With DFT-LDA, we obtain for Na2S in P63/mmc a volume per atom of 19 Å^3/atom. Experimentally, Na2S (Fm-3m) has a volume of 23.39 Å³/atom (diffraction).

With PBE+D3(BJ)-ATM, we obtain for NaLiO2 in P3m1 a formation enthalpy of -1.2 eV per atom.

Calculations on CdZrSb2 in R3m with GGA-PBEsol yield a calculated energy band gap of 0.0 eV.

With PET-MAD-S 1.6 (machine-learned potential), we obtain for Ta3TiC4 in Pmmm (+1.5% uniaxial strain along [010]) a volume per atom of 11 Å^3/atom.

Calculations on a sheet of PdTaNbTe6 with GGA-PBEsol (remark: doubtful) yield a density of states within about 0.2 eV of the Fermi energy of 0.252 states/eV per atom.

With PBE+U, we obtain for LuFe4B3O10 in Cm a maximum local spin moment of 3.760 μ_B.

Calculations on ZnGeCl6 in R-3 with r2SCAN+D3(BJ) yield a hole effective mass (harmonic mean over directions) of 1.012 m0.

With r2SCAN meta-GGA, we obtain for Li4GeCO6 in C2 (at 16 GPa) a calculated energy band gap of 5.2 eV.

Calculations on CsKCa2As2 in Pmmm with GGA-PBEsol yield a density of states within about 0.2 eV of the Fermi energy of 0.315 states/eV per atom.

With GGA-PBEsol, we obtain for B1 barium telluride an a of 6.949 Å, a mass per unit volume of 5.244 g/cc, a mean nearest-neighbor separation of 3.474 Å, a distance from tellurium to the closest atom in its first coordination shell of 3.474 Å and a first-shell Te bond distance (max.) of 3.474 Å. Experiment gives it a = 6.986 Å (diffraction) and a density of 5.13 g/cm³ (298 K).

With GGA-PBE, we obtain for TiTa8AlC6 in P-6m2 (-1% uniaxial strain along [11-20]) a uniaxial tensile stress (negative in compression) of -3.333 GPa.

With GGA-PBEsol, we obtain for ordered Sn0.5Ge0.5 in Imm2 a density of states within about 0.2 eV of the Fermi energy of 0.090 states/eV per atom.

Calculations on ordered Zr0.75Hf0.25O2 in P-4m2 (-2% biaxial strain in the (001) plane) with PET-OMat-S (machine-learned potential) yield a volume per atom of 11 Å^3/atom.

Calculations on CuAl in Pm-3m with PET-OMat-S (machine-learned potential) yield a volume per atom of 13 Å^3/atom. In experiments on CuAl (C2/m), the volume is 14.03 Å³/atom (diffraction).

Calculations on K2HgTiTe4 in I-42m (-4.5% biaxial strain in the (001) plane) with GGA-PBE yield a lowest ω_opt(Γ) (< 0 if imaginary) of 30.34 cm^-1.

Calculations on Sc2Ru3Ni3C2 in P-4m2 with GGA-PBE (remark: without LO-TO splitting) yield a highest optical phonon frequency at Γ of 633 cm^-1.